In the lab, unstrained SiC (cubic, F-43m) shows a smallest direct gap of 6.0 eV (300 K).
Task: estimate the DFT (PBEsol) result for 27R-SiC (+1.6% uniaxial strain along [11-20]).
Answer: computed smallest direct gap 3.058 eV

Q: What does DFT (PBEsol) give for Ga3PAsSb (space group Imm2) (-0.5% biaxial strain in the (001) plane)?
A: The computed smallest direct gap is 0.264 eV.

When unstrained W0.5Mo0.5S2 (alloy, 2H, P63/mmc) is measured, the smallest direct gap is 1.94 eV (80 K, reflectance spectroscopy).
Task: estimate the vdW-DF result for ordered W0.5Mo0.5S2 (space group P-6m2) (+1.2% biaxial strain in the (0001) plane).
Answer: computed smallest direct gap 1.233 eV

Q: What does revTPSS give for InGa2AlO6 (space group R3)?
A: The computed smallest direct gap is 2.940 eV.

Task: estimate the HSE06@PBE result for AlTaO4 (space group C2/m).
Answer: computed smallest direct gap 6.340 eV

Q: What does DFT (PBEsol) give for Sr4ZrTi3O12 (space group Pmmm) (-0.5% biaxial strain in the (010) plane)?
A: The computed smallest direct gap is 2.134 eV.

When unstrained MgTi2P2O10 (P21/c) is measured, the band gap is 3.37 eV (powder, diffuse reflectance).
Task: estimate the DFT (PBEsol) result for MgTi2P2O10 (space group P21/c) (+0.75% shear strain between [010] and [100]).
Answer: computed smallest direct gap 3.359 eV

Q: What does DFT-LDA give for SrPbSnTiO6 (space group I-4)?
A: The computed smallest direct gap is 2.897 eV.

Q: What does PBE+D3 give for InGa7Se4S4 (space group Cm) (-1% uniaxial strain along [010])?
A: The computed smallest direct gap is 1.021 eV.

Experiment gives Li2MnO3 (C2/m) at ambient pressure a band gap of 2.17 eV (powder, diffuse reflectance).
Q: What does DFT (r2SCAN) give for layered Li2MnO3 (space group C2/m) (at 12 GPa)?
A: The computed smallest direct gap is 2.894 eV.

Task: estimate the MS2 result for InGa2P2As (space group P3m1) (at 2 GPa).
Answer: computed smallest direct gap 0.738 eV

Q: What does HSE06@PBE give for InGa3Se3S (space group P3m1) (+2% biaxial strain in the (0001) plane)?
A: The computed smallest direct gap is 0.895 eV.

Q: What does GW (G0W0@PBE) give for Al3PAs2 (space group I-4m2)?
A: The computed smallest direct gap is 2.496 eV.

Task: estimate the hybrid DFT (HSE06) result for Pb2BiTaS6 (space group C2/m).
Answer: computed smallest direct gap 1.229 eV

Task: estimate the GLLB-SC result for ordered Si0.5Ge0.5 (space group P-6m2).
Answer: computed smallest direct gap 0.894 eV

Q: What does DFT (PBEsol) give for Ti2Si3C5 (space group R3m) (+0.8% uniaxial strain along [1-100])?
A: The computed smallest direct gap is 1.033 eV.